Calculated properties

- monoclinic Ag$_{2}$CO$_{3}$: HSE06 calculated bandgap 1.9 eV [experimental value: band gap 2.5 eV (monoclinic)]
- GaSe$_{6}$Br$_{3}$ (space group C2/m): r2SCAN+D4 formation energy from the elements -0.3 eV/atom
- PbEu$_{2}$I$_{6}$ (space group P4$_{2}$/m): r2SCAN magnetic moment per atom 1.6 μB/atom
- MnIrGe (space group P63/mmc): r2SCAN formation energy from the elements -0.4 eV/atom
- CrBO$_{3}$ (space group C2/m): PBE formation energy from the elements -2.0 eV/atom
- FeCrO$_{4}$ (space group Cmcm): r2SCAN max. atomic moment 3.69 μ_B, magnetic polarization J 0.66 T, unsigned degree of spin polarisation at E$_{F}$ 100 %, energy of the lowest non-ferromagnetic order relative to the ferromagnetic state 68 meV per magnetic atom
- BaSr$_{2}$BN$_{3}$ (space group P4mm): HSE06 calculated minimum direct energy gap 1.78 eV
- FeSO$_{3}$ (space group Pnma): r2SCAN+U atomic volume 11 Å³ per atom [experimental value: FeSO3 (R-3): volume 12.26 Å³/atom (diffraction)]
- MnCo6Sb (space group P-6m2): r2SCAN magnetic moment per atom 1.7 μB/atom
- CaEu$_{3}$Si$_{2}$O$_{8}$ (space group P-3m1): r2SCAN formation energy from the elements -3.2 eV/atom
- Ba$_{3}$NiRuSbO$_{9}$ (space group P-3m1): r2SCAN+U atomic volume 14 Å³ per atom
- K$_{2}$MgSiS$_{4}$ (space group I-42m): DD-r2SCANH energy by which the lowest direct gap exceeds the band gap with the DD-r2SCANH functional 0.00 eV
- Na2CaH4 (space group Cmmm), gap: G0W0, wavelength: 589, thickness: 500: r2SCAN with independent particles and G0W0's gap, at 589 nm refractive index n at 589 nm (below the direct band gap) 1.65, optical birefringence at λ = 589 nm (provided ħω is below the direct bandgap) 0.045
- ordered LuMg$_{0.5}$Zn$_{0.5}$Cu (space group Cmcm): r2SCAN magnetic moment per atom 0.0 μB/atom
- KClO$_{4}$ (space group I4$_{1}$/a): HSE06 calculated minimum direct energy gap 7.81 eV [experimental value: KClO4 (Pnma): band gap 6.0 eV (approximate value)]
- Cd(NH$_{2}$)I (space group Pmma): HSE06 calculated bandgap 3.4 eV